DFT results

[DFT-r2SCAN] Ru13Sn3 (Pm-3m): N(E) within ~0.4 eV of EF = 0.810 states/eV per atom, spin polarization ratio near the Fermi energy = 9.74 %, largest single-site spin moment (m_max) = 2.073 μ_B
[DFT-r2SCAN] Ru2CoNiAl4 (I-4m2): N(E) within ~0.4 eV of EF = 0.419 states/eV per atom, ΔE relative to the P4/mmm ordered structure (100% unlike pairs) = 22.61 meV/atom
[EV93] Zr2SSe3 (Pmm2): N(E) within ~0.4 eV of EF = 0.354 states/eV per atom
[HISS] FeCo4Cu8 (C2/m), at 8 GPa: N(E) within ~0.4 eV of EF = 0.234 states/eV per atom, spin polarization ratio near the Fermi energy = -17.39 %, largest single-site spin moment (m_max) = 3.219 μ_B
[DFT-PBEsol] Ti5Cu6Al (Immm), (010)-plane biaxial strain: +1.6%: N(E) within ~0.4 eV of EF = 0.944 states/eV per atom, spin polarization ratio near the Fermi energy = 7.86 %, largest single-site spin moment (m_max) = 0.744 μ_B, strain-induced change in total energy = 2.318 meV/atom, average in-plane normal stress (+ tensile, − compressive) = 1.579 GPa
[N12] Ag12Ga3Au (Fmm2) (remark: doubtful: the average over energy may be far from the value at the Fermi level itself, and can even change the other way): N(E) within ~0.4 eV of EF = 0.292 states/eV per atom
[r2SCAN-L] Ba5V5O14 (P-3m1): N(E) within ~0.4 eV of EF = 0.307 states/eV per atom, spin polarization ratio near the Fermi energy = 84.88 %, largest single-site spin moment (m_max) = 1.957 μ_B
[DFT-r2SCAN] Fe2AlB2 (Cmmm), ↑↑↓ spin order: N(E) within ~0.4 eV of EF = 0.392 states/eV per atom, spin polarization ratio near the Fermi energy = 8.60 %, largest single-site spin moment (m_max) = 1.681 μ_B [experiment: Fe2AlB2 (Cmmm): ordered moment 1.19 μB (powder, for Fe, 2 K, saturation magnetization per Fe atom)]
[DFT-r2SCAN] Ru4Cu5Al3 (P3m1): N(E) within ~0.4 eV of EF = 0.627 states/eV per atom
[DFT-HSE06] Ta3VC2P2 (P-3m1): N(E) within ~0.4 eV of EF = 0.279 states/eV per atom
[DFT-r2SCAN] Ag4PbGeSe2Te4 (Cm): N(E) within ~0.4 eV of EF = 0.452 states/eV per atom
[rSCAN] Ni7Ge2Si2 (P3m1), at 3 GPa: N(E) within ~0.4 eV of EF = 0.490 states/eV per atom
[BEEF-vdW] Ti3NbSi2 (Cmcm): N(E) within ~0.4 eV of EF = 0.626 states/eV per atom
[v2-sregTM] TaVIr2 (I4/mmm): N(E) within ~0.4 eV of EF = 0.963 states/eV per atom
[DFT-r2SCAN] B2Al6N4Sb3As (Cm): N(E) within ~0.4 eV of EF = 0.170 states/eV per atom
[AM05] MnNi3Ga2 (P-3m1), ↑↑↓ spin order: N(E) within ~0.4 eV of EF = 0.627 states/eV per atom, spin polarization ratio near the Fermi energy = -9.48 %, largest single-site spin moment (m_max) = 3.259 μ_B